Calculations on CaGa2O4 (Pna21) with RPBE yield a static k value of 12. When CaGa2O4 (phase not stated) is measured, the static permittivity is 10.6 (ceramic, at microwave frequency, sintered at 1275 C).
With RPBE, we obtain for tetragonal KN3 (I4/mcm) a static k value of 8. When it is measured, the static permittivity is 6.9.
Calculations on Ba2TbNbO6 (I4/m) with HSE06 hybrid DFT yield a static k value of 46. Experiment gives Ba(Tb0.5Nb0.5)O3 (alloy) a static permittivity of 39 (ceramic, microwave frequency).
Calculations on rock-salt CsF (Fm-3m) with PBE0 yield a static k value of 10. Experimentally, it has a static permittivity of 7.27 (4.2 K).
With r²SCANh, we obtain for LiGaO2 (Pna21) a static k value of 6. Measurements on it find a static permittivity of 8.5 (for longitudinal-wave transducer element).
With r2SCAN meta-GGA, we obtain for α-BiB3O6 (C2) a static k value of 9. As measured, it has a static permittivity of 13.8 (α, single crystal, 298 K, component eps33, constant stress).
Calculations on scheelite-type CaMoO4 with GGA-PBE yield a static k value of 12. Experimentally, CaMoO4 (I41/a) has a static permittivity of 10.79 (scheelite, tetragonal, ceramic, microwave dielectric measurement).
Calculations on GdScO3 (Pnma) with r²SCAN, with HSE06's ε∞ yield a static k value of 26. In the lab, it shows a static permittivity of 21 (orthorhombic perovskite, single crystal, 298 K).